Calculated properties

crystal  space group  theory  theoretical energy gap [eV]  lab value
tetragonal GeO$_2$ (germania)  I4/mcm  HSE  4.59  GeO2 (rutile, P42/mnm): band gap 4.68 eV (10 K, optical absorption)